Simulation summary

With DFT (PBEsol), we obtain for trigonal Cd₂Be₂SeTe₃ (space group No. 156) (remark: doubtful) a ⟨ε_∞⟩ of 8.242 and a direction-averaged n(0) of 2.871.
With hybrid DFT (HSE06), we obtain for rhombohedral BaGa₂GeO₆ (space group No. 148) (R3̄ ordering, 33% unlike pairs) a total energy with respect to the R3̄ configuration with 67% unlike-atom pairs of 83.02 meV per atom.
Calculations on tetragonal Au₈In (space group No. 139) ([110] axis strained by -2.25%, remaining dimensions unchanged) with DFT (r2SCAN) (remark: doubtful) yield a density of states within about 0.2 eV of the Fermi energy of 0.302 states/eV per atom.
Calculations on monoclinic Mo₃VSe₄Te₄ (space group No. 6) with r2SCAN+rVV10 yield a cell length a of 5.935 Å, a b-axis length of 3.432 Å, a c-axis lattice parameter of 13.74 Å, a density ρ of 6.919 g/cm^3, an avg. NN distance r_NN of 2.574 Å and a conventional unit cell angle β of 92.37 deg.
Calculations on tetragonal CoNiAgAl₃ (space group No. 99) with PBEsol+DMFT yield a highest long-lived on-site d-electron moment in the paramagnetic (PM) phase of 0.284 μ_B, a largest instantaneous d-electron local moment of 1.317 μ_B and a quasiparticle mass enhancement of 1.445.
Calculations on cubic CmPt₂ (space group No. 227) with DFT (r2SCAN) yield a net magnetic moment μ of 2.35 Bohr magnetons per atom.
With DFT (r2SCAN), we obtain for tetragonal CrIr₄Rh₂Pd (space group No. 115) a net magnetic moment μ of 0.05 Bohr magnetons per atom.
With DFT (r2SCAN), we obtain for CoSnNi6 (space group P4/mmm) a density ρ of 9.437 g/cm^3, an avg. NN distance r_NN of 2.489 Å, a cell length a of 3.615 Å, a c-axis lattice parameter of 14.27 Å and an average Co-site bond length (12 nearest neighbors) of 2.490 Å.
Calculations on tetragonal Al₃NiCu₂ (space group No. 99) with DFT (r2SCAN) yield a density ρ of 5.846 g/cm^3, an avg. NN distance r_NN of 2.490 Å, a cell length a of 3.038 Å, a c-axis lattice parameter of 8.209 Å and an average Al-site bond length (12 nearest neighbors) of 2.677 Å.
With MACE-MPA-0 (machine-learned potential), we obtain for trigonal CoAuCuBi₃ (space group No. 164) a formation energy of 0.08 eV per atom.
Calculations on trigonal SrCoPdO₆ (space group No. 162) with DFT (PBEsol) (remark: doubtful: a missing or small moment may come from starting with too little spin, or none) yield a density of states within about 0.4 eV of the Fermi energy of 0.689 states/eV per atom, a spin polarisation of the electronic states near the Fermi level of -18.87 % and a total energy with respect to the P312-ordered phase of 11.78 meV per atom.
With DFT (r2SCAN), we obtain for KSrGeO3F (space group P-6m2) a formation energy of -2.37 eV per atom.
With HISS, we obtain for monoclinic TiTa₂W₈ (space group No. 12) a density of states within about 0.4 eV of the Fermi energy of 0.449 states/eV per atom.
With OFR2, we obtain for monoclinic Sb₄SeSTe₄ (space group No. 6) a calculated bandgap energy of 0.24 eV.
With DFT (r2SCAN), we obtain for N-Nb2O5 (space group C2/m) (-3.6% biaxial strain in the (001) plane) (remark: doubtful: the cell isn't fully relaxed) an atomic volume of 13.3 Å³ per atom. In the lab, unstrained Nb2O5 (C2/c) shows a volume of 11.91 Å³/atom (diffraction).
Calculations on monoclinic La₈Pt₂Se₂TeS₃ (space group No. 12) with hybrid DFT (HSE06) yield an atomic volume of 27.8 Å³ per atom.
Calculations on monoclinic BaSrTl₄O₄ (space group No. 10) with revM06 yield a calculated lowest direct band-gap energy E_dir of 3.878 eV.
With hybrid DFT (HSE06), we obtain for orthorhombic ZrNb₃Pt₈ (space group No. 71) a density of states within about 0.4 eV of the Fermi energy of 0.285 states/eV per atom.
With r2SCAN+D3(BJ), we obtain for C6H2Ga2Cl2O4 (space group P-1) an atomic volume of 12.8 Å³ per atom.
With hybrid DFT (HSE06), we obtain for rhombohedral Ca₄P₂HBr (space group No. 166) a calculated bandgap energy of 2.25 eV.
Calculations on rhombohedral Na₂AgTlF₆ (space group No. 146) (-1% biaxial strain parallel to (112̄0)) with DFT (r2SCAN) yield an atomic volume of 14.7 Å³ per atom.
With r2SCAN+D3(BJ), we obtain for monoclinic C₄H₉PO₄Se (space group No. 7) a calculated lowest direct band-gap energy E_dir of 4.130 eV.
Calculations on MgSc2Te4 (space group Ama2) with DFT (r2SCAN) yield an atomic volume of 37.3 Å³ per atom.
With DFT (PBEsol), we obtain for orthorhombic VTiTaGe₃ (space group No. 44) an atomic volume of 16.5 Å³ per atom.